DFT results

At the MACE-MPA-0 (machine-learned potential) level, intermetallic Nb10LiGa7 in Cm (two widely spaced dopants) (remark: doubtful: the cells may differ in a second way, such as a distortion that only some of them made, so their differences needn't come from the stated change) shows a pair interaction energy (negative = attractive) of -0.743 eV.

According to PBEsol, the RbCaCO3F(11-20) surface in P-6m2 (t_film = 5.1 Å) has a conduction band minimum below the vacuum level of 1.5 eV.

According to r²SCAN+D3(BJ), the (10-10) surface of Y2NO in R-3m (9.8 Å film) (remark: doubtful: it includes the strain energy of another functional's geometry) has an E_surf of 2.1 J/m^2.

According to HSE06, the (11-20) surface of KInH in R-3m (7.6 Å film) (remark: doubtful: it includes the strain energy of another functional's geometry) has an E_surf of 0.4 J/m^2.

According to HISS, a thin film exposing the (001) face of intermetallic Sr2Sn (thickness of about 10 Å, with substitution of the outermost Sr by Ca) has a calculated electronic band gap of 0.6 eV.

According to r²SCAN, Co3Sn4 in R-3m has an a-axis length of 4.037 Å and a unit cell dimension c of 26.58 Å.

According to r²SCAN, the hafnium iridium boride Hf3Ir5B2 in P4/mbm has an a-axis length of 9.234 Å and a unit cell dimension c of 3.377 Å. Experimentally, Hf3Ir5B2 (P4/mbm) has a = 9.264, c = 3.307 Å (single crystal, single-crystal X-ray diffraction).

According to BEEF-vdW, the (010) surface of La3Co2Ge4 in C2/m (6.2 Å film) has a DOS near EF (about ±0.2 eV) of 0.859 states/eV per atom.